DFT results

tetragonal WRu2Ga in P4/mmm, #123 by optB86b-vdW → density of states within about 0.2 eV of the Fermi level 0.618 states/eV per atom, mean Fermi velocity 4.777 10⁵ m/s
InSb3STe2Se3 in Cm by HISS+SOC → calculated band gap 0.7 eV
tetragonal CuBiOTe in P4/nmm, #129, +1.5% uniaxial strain along [100], other dimensions held by vdW-DF-cx → calculated band gap 0.0 eV; vs experiment: unstrained CuBiOTe (P4/nmm): band gap = 0.4 eV (optical measurement)
orthorhombic AgCu2Bi in Pmmn, #59, on the lattice of InCu2Bi by PBEsol → density of states within about 0.2 eV of the Fermi level 0.443 states/eV per atom
cubic Ag2C in Fm-3m, #225 by PBEsol → density of states within about 0.4 eV of the Fermi level 0.534 states/eV per atom, highest zone-centre vibration of the computed cell 239.5 cm⁻¹
Sr4PbSe5 in I4/m by HSE06 → calculated smallest direct gap 2.752 eV
tetragonal ordered In0.5Al0.5Ge in P4/mmm, #123 by PET-OMAD-S (machine-learned potential) (remark: doubtful: it relaxed to a cell whose proportions differ from the given one's by over 8%) → shear modulus (Hill average) 5.55 GPa, Young's modulus (Hill average) 16.16 GPa, elastic constant C11 68.34 GPa, elastic constant C12 61.29 GPa, elastic constant C13 57.98 GPa, elastic constant C33 67.63 GPa
rhombohedral Ga2SnGeSe2 in R3m, #160 by rVV10 → lattice constant a 4.100 Å, lattice constant c 34.18 Å, density 4.892 g/cm³, mean distance to the nearest neighbour 2.552 Å